{"compound": "monoclinic InGa₃Al₄N₂Sb₆", "space_group": "Cm", "method": "HSE06", "calculated direct gap E_g,dir [eV]": 0.264}
{"compound": "triclinic C₂₀H₁₀Cl₈O₄", "space_group": "P-1", "method": "HSE06+D3(BJ)", "calculated band gap [eV]": 3.13}
{"compound": "triclinic C₁₄H₁₆N₂O₆", "space_group": "P-1", "system": "at 8 GPa", "method": "HSE06+D3(BJ)", "volume [Å3/atom]": 6.8, "experiment": "C14H16N2O6 (P-1) at ambient pressure: volume = 9.51 Å³/atom (298 K, diffraction)"}
{"compound": "rhombohedral RbPrS₂", "space_group": "R-3m", "method": "PBEsol+U+SOC", "max. atomic spin moment m_s [μ_B]": 1.868, "largest single-atom μ_orb (magnitude) [μ_B]": 1.126}
{"compound": "monoclinic Ca₂CoNi₃", "space_group": "C2/m", "method": "PET-OMat-S (machine-learned potential)", "G_VRH [GPa]": 39.50, "Hill Young's modulus E_H [GPa]": 103.3, "maximum zone-centre phonon frequency ω_max of the modelled cell [1/cm]": 258.1, "isotropic Poisson ratio (VRH)": 0.308, "longitudinal acoustic velocity (polycrystalline average) [km s⁻¹]": 5.011, "aggregate shear-wave velocity V_S [km s⁻¹]": 2.641}
{"compound": "tetragonal VSn₄", "space_group": "I-42m", "method": "optPBE-vdW", "DOS near E_F (about ±0.4 eV) [states/eV per atom]": 0.613}
{"compound": "C2I4O2Pt2", "space_group": "C2/c", "system": "at 4 GPa", "method": "r2SCAN+rVV10", "volume [Å3/atom]": 23.3}
{"compound": "trigonal Ni₄Cu₅Ru₃", "space_group": "P3m1", "method": "HSE06", "volume [Å3/atom]": 12.3}
{"compound": "orthorhombic Mn₂Fe₅Co", "space_group": "Imm2", "method": "MEAM (force field)", "bulk modulus B_0 [GPa]": 172}
{"compound": "cubic PtPdSi", "space_group": "F-43m", "method": "vdW-DF3-opt1", "DOS near E_F (about ±0.2 eV) [states/eV per atom]": 0.470, "Fermi velocity averaged over the Fermi surface [10⁵ m/s]": 6.319}
{"compound": "AlB2-type ZrB₂", "space_group": "P6/mmm", "system": "-2% axial strain in the [1-100] direction", "method": "r2SCAN", "mean ε_trans [%]": 0.304}
{"compound": "orthorhombic RuSb", "space_group": "Pnma", "system": "+0.8% equibiaxial strain in (010)", "method": "PBEsol", "DOS near E_F (about ±0.2 eV) [states/eV per atom]": 0.966, "strain-induced change in total energy [meV/atom]": 0.747, "direction-averaged in-plane stress σ_ip (positive for tension) [GPa]": 0.900}
{"compound": "trigonal SrMgAg₂In₂", "space_group": "P-3m1", "method": "r2SCAN", "volume [Å3/atom]": 24.9}
{"compound": "rhombohedral Cd₂Zn₅Se₇", "space_group": "R3m", "method": "OFR2", "remark": "doubtful: it includes the strain energy of another functional's geometry", "E_f [eV/atom]": -0.71}
{"compound": "orthorhombic BaAgPbGa₂", "space_group": "Imm2", "method": "SCAN", "DOS near E_F (about ±0.2 eV) [states/eV per atom]": 0.406}
{"compound": "rhombohedral Mn₂S₃", "space_group": "R-3c", "system": "-0.5% equibiaxial strain in (0001)", "method": "PBEsol", "net spin moment [μB/atom]": 0.00}
{"compound": "Sr2CoZnO2Se2", "space_group": "P3m1", "method": "PBE0", "max. atomic spin moment m_s [μ_B]": 2.583}
{"compound": "hexagonal YPdGa", "space_group": "P-62m", "system": "-1.6% equibiaxial strain in (0001)", "method": "r2SCAN-L", "remark": "doubtful", "DOS near E_F (about ±0.2 eV) [states/eV per atom]": 0.688, "strain-induced change in total energy [meV/atom]": 3.749}
{"compound": "cubic Li₂RhGa", "space_group": "F-43m", "method": "LDA", "DOS near E_F (about ±0.2 eV) [states/eV per atom]": 0.317, "Fermi velocity averaged over the Fermi surface [10⁵ m/s]": 7.942}
{"compound": "trigonal Li₂Ta₂SeO₃", "space_group": "P3m1", "method": "MACE-MPA-0 (machine-learned potential)", "G_VRH [GPa]": 57.47, "Hill Young's modulus E_H [GPa]": 150.0, "single-crystal elastic constant C11 [GPa]": 252.1, "single-crystal elastic constant C12 [GPa]": 102.4, "single-crystal elastic constant C13 [GPa]": 54.63, "single-crystal elastic constant C33 [GPa]": 232.3}
{"compound": "monoclinic CsCrV₂O₇", "space_group": "P2/c", "method": "r2SCAN", "max. atomic spin moment m_s [μ_B]": 2.840}
{"compound": "orthorhombic PdPt", "space_group": "Cmmm", "method": "PET-OMat-S (machine-learned potential)", "remark": "doubtful: the cells may differ in a second way, such as a distortion that only some of them made, so their differences needn't come from the stated change", "E_f [eV/atom]": -0.01}
{"compound": "tetragonal Sr₂Ti₂Sb₂OF₂", "space_group": "I4/mmm", "system": "+0.75% equibiaxial strain in (001)", "method": "PBEsol+U", "DOS near E_F (about ±0.2 eV) [states/eV per atom]": 0.387}
{"compound": "rhombohedral InAl₆P₇", "space_group": "R3m", "system": "+1% axial strain in the [11-20] direction", "method": "r2SCAN", "conduction-band effective mass [mₑ]": 0.34}
{"compound": "scheelite-type LuVO4", "space_group": "I41/a", "method": "PET-OMAD-S+D3(BJ) (machine-learned potential)", "volume [Å3/atom]": 11.0, "experiment": "LuVO4 (I41/amd): volume = 12.80 Å³/atom (298 K, diffraction)"}
{"compound": "Nb", "system": "+1.6% equibiaxial strain in (110)", "method": "PBEsol", "calculated band gap [eV]": 0.00, "experiment": "unstrained Nb (Im-3m): band gap = 0 eV (a metal, no gap)"}
{"compound": "orthorhombic Zr₂CoNi₃Ge₃", "space_group": "Amm2", "system": "+2% equibiaxial strain in (001)", "method": "PBEsol", "volume [Å3/atom]": 14.3}
{"compound": "monoclinic UCd₂O₅", "space_group": "C2/c", "system": "+2% equibiaxial strain in (001)", "method": "r2SCAN", "remark": "doubtful: two programs disagree under PBEsol", "hole effective mass m_h* harmonically averaged over directions [mₑ]": 2.132}
{"compound": "ThSi2-type YSi₂", "space_group": "I4₁/amd", "method": "MACE-MPA-0 (machine-learned potential)", "volume [Å3/atom]": 19.1, "experiment": "YSi2 (P6/mmm): volume = 17.53 Å³/atom (diffraction)"}
{"compound": "triclinic BaSi₇P₁₀", "space_group": "P1", "system": "+1.6% biaxial strain parallel to (001), zero out-of-plane strain", "method": "PBE0", "calculated direct gap E_g,dir [eV]": 2.226}
{"compound": "cubic VMoMnGe", "space_group": "F-43m", "method": "SOGGA", "remark": "not the ground state", "single-crystal elastic constant C12 [GPa]": 179.8, "single-crystal elastic constant C44 [GPa]": 94.61, "max. atomic spin moment m_s [μ_B]": 0.676, "isotropic Poisson ratio (VRH)": 0.351, "longitudinal acoustic velocity (polycrystalline average) [km s⁻¹]": 5.848, "aggregate shear-wave velocity V_S [km s⁻¹]": 2.803}
{"compound": "tetragonal CaVMnP₂", "space_group": "I-4m2", "method": "PET-OMat-S (machine-learned potential)", "lowest zone-center optical phonon frequency (negative if imaginary) [1/cm]": 139.6}